Simulation summary

Compound & Symmetry & Method & E_form [eV/atom] & observed \\
\hline
Na2Al2O(BO3)2 & P-31c & r2SCAN meta-GGA & -2.77 & - \\
NaMgH3 & Pnma & r2SCAN meta-GGA & -0.30 & formation enthalpy -145 kJ/mol (from hydrogen's equilibrium pressures) \\
CsLi2BS3 & Pnma & r2SCAN meta-GGA & -1.25 & - \\
SrNiC2 & Amm2 & r2SCAN meta-GGA & -0.19 & - \\
BaTa2O6 & P-31m & r2SCAN meta-GGA & -3.27 & - \\
CsSn & P-43n & r2SCAN meta-GGA & -0.42 & - \\
RbLaSe2 & R-3m & r2SCAN+rVV10 & -2.09 & - \\
Cs3V2Br9 & P63/mmc & r2SCAN+U+rVV10 & -1.55 & - \\